First-principles data

Task: estimate the SevenNet-l3i5+D3(BJ) (machine-learned potential) result for ZnTlScO$_{4}$ (R3m, no. 160) (remark: without LO-TO splitting).
Answer: highest zone-center phonon frequency 582 cm-1

Q: What does DFT-HSE06 give for In$_{6}$PAs$_{3}$Sb$_{2}$ (Pmm2, no. 25)?
A: The computed smallest direct gap is 0.512 eV.

Task: estimate the PBE+U result for TaNb$_{2}$VO$_{10}$ (Pm, no. 6) (P = 4.5 GPa).
Answer: hole mass (harmonic mean over directions) 2.182 m_e

Q: What does rev-vdW-DF2 give for 1T-phase WSe$_{2}$?
A: The density of states within about 0.2 eV of the Fermi level is 0.364 states/eV per atom, the mean Fermi velocity is 4.076 10⁵ m/s, the shear modulus (Hill average) is 29.30 GPa, the Young's modulus (Hill average) is 73.20 GPa, the energy relative to the trigonal prismatic (2H) structure is 252.1 meV/atom and the Poisson's ratio (Hill average) is 0.249.
When WSe2 (P63/mmc) is measured, the Young's modulus is 258.6 GPa (monolayer).

Q: What does PBE0 give for InGa$_{2}$B$_{2}$N$_{5}$ (I$\bar{4}$m2, no. 119)?
A: The computed smallest direct gap is 3.671 eV.

Q: What does HSE06@PBE give for AlB5N3Sb3 (C2)?
A: The computed band gap is 1.01 eV.

Task: estimate the LAK result for Ni3AgInBi (P3m1) (remark: doubtful: it includes the strain energy of another functional's geometry).
Answer: formation energy 0.30 eV/atom

Task: estimate the SevenNet-l3i5 (machine-learned potential) result for TaGeSi (P4/mmm, no. 123).
Answer: volume 15.4 Å³/atom

Q: What does DFT-PBE give for KH3F4 (R-3c) (+4.5% uniaxial strain along [1-100])?
A: The computed band gap is 7.29 eV.

Task: estimate the SevenNet-0 (machine-learned potential) result for TiO$_{2}$ (C222$_{1}$, no. 20).
Answer: volume 24.7 Å³/atom
Experimentally, TiO2 (P42/mnm) has a volume of 10.41 Å³/atom (diffraction).

Task: estimate the DFT-PBE result for VWFe$_{21}$C$_{6}$ (F$\bar{4}$3m, no. 216).
Answer: lattice constant a 10.46 Å

Task: estimate the DFT-r2SCAN result for a 2D sheet of GeBi$_{2}$Se$_{2}$Te$_{2}$ (remark: doubtful: the gap is so narrow that the bands may be crossed or inverted).
Answer: computed smallest direct gap 0.293 eV